First-principles data

GeO$_2$ in Fddd, No. 70 by HSE06@PBE => theoretical band gap 5.21 eV; vs lab value: GeO2 (amorphous): optical gap = 5.63 eV
Ba$_2$ZrTiO$_6$ in Fm$\bar{3}$m, No. 225, ε$_{biax}$ = -0.8% in the (110) plane by hybrid DFT (HSE06) => theoretical band gap 3.90 eV; vs lab value: unstrained Ba2ZrTiO6 (alloy, Pm-3m): band gap = 3.3 eV (diffuse reflectance)
α-CsCl in Pm$\bar{3}$m, No. 221, (111)-plane biaxial strain: +1.5%, cell clamped out of plane by DFT-PBE => theoretical band gap 4.90 eV; vs lab value: unstrained CsCl (Pm-3m): band gap = 8.3 eV
AlBN$_2$ in P$\bar{3}$m1, No. 164 by DFT (r2SCAN) => theoretical band gap 2.68 eV
Y$_2$Mn$_2$N$_3$Cl$_3$ in P$\bar{6}$m2, No. 187 by hybrid DFT (HSE06) => theoretical band gap 0.00 eV
Cd4SSeTe2 in Pm, no. 6, at 0.5 GPa by PBE+D3 => theoretical band gap 0.36 eV
W4Se3Te5 in P3m1, +0.8% biaxial strain in the (0001) plane by HSE06@PBE => theoretical band gap 1.03 eV
monoclinic K$_2$SnCl$_6$, ε$_{biax}$ = +1.6% in the (010) plane by HSE06@PBE => theoretical band gap 4.25 eV
AsTe in P6$_3$/mmc, No. 194, initialized in the NiAs-type phase by DFT (r2SCAN) => theoretical band gap 0.00 eV
ZrWMo$_4$N$_6$ in P3m1, No. 156, under uniaxial strain of -1.5% in the [1$\bar{1}$00] direction by DFT-PBEsol => theoretical band gap 0.00 eV
In$_5$AlN$_6$ in P3m1, No. 156 by hybrid DFT (HSE06) => theoretical band gap 1.05 eV
defect chalcopyrite CdAl$_2$S$_4$, ε$_{biax}$ = -1.2% in the (110) plane by PBE0@PBE => theoretical band gap 4.62 eV; vs lab value: unstrained CdAl2S4 (tetragonal, I-4): band gap = 4.2 eV (approximate)
2H-WSe2 in P63/mmc, +2% biaxial strain in the (0001) plane by r2SCAN+rVV10 => theoretical band gap 0.96 eV; vs lab value: unstrained WSe2 (P63/mmc): band gap = 1.35 eV (295 K, optical absorption and photoresponse)
Ag$_2$CO$_3$ in P2$_1$/m, No. 11, (100)-plane biaxial strain: +4.5%, cell clamped out of plane by HSE06@PBE => theoretical band gap 1.96 eV; vs lab value: unstrained Ag2CO3 (monoclinic, P21/m): band gap = 2.5 eV
lisitsynite (KBSi$_2$O$_6$), under uniaxial strain of +1.5% in the [001] direction by DFT-PBEsol => theoretical band gap 5.37 eV
Ge$_2$SSe in Pmn2$_1$, No. 31, ε$_{biax}$ = +0.8% in the (010) plane by PBE0@PBE => theoretical band gap 2.22 eV; vs lab value: unstrained Ge2SSe (alloy, Pnma): band gap = 1.38 eV (polarised absorption and photoreflectance)
LiCuCl2 in R-3m, at 6 GPa by hybrid DFT (HSE06) => theoretical band gap 4.42 eV
BaSrTi$_2$O$_6$ in P4/mmm, No. 123, under uniaxial strain of -0.5% in the [001] direction by PBE0 => theoretical band gap 4.02 eV; vs lab value: Ba0.5Sr0.5TiO3 (alloy, Pm-3m): optical gap = 3.2 eV (film, spin-coated at 8000 rpm on Si(100), annealed 850 C, reflectance Tauc plot)
HfVO$_4$ in P2$_1$/c, No. 14 by LAK => theoretical band gap 0.00 eV
Al$_3$As$_2$PO$_{12}$ in C2, No. 5 by DFT-PBE => theoretical band gap 4.07 eV
VO in I4/mmm, at 8 GPa by rSCAN (remark: doubtful: so small a gap may close between the k-points) => theoretical band gap 0.09 eV
ZrGeSi$_2$O$_8$ in P3, No. 143, at p = 8 GPa by DFT-PBEsol => theoretical band gap 4.77 eV
SeS$_2$ in C2, No. 5, at p = 1 GPa by GW (G₀W₀@PBE) => theoretical band gap 1.91 eV
BePbF$_4$ in Pnma, No. 62 by DFT (r2SCAN) => theoretical band gap 5.77 eV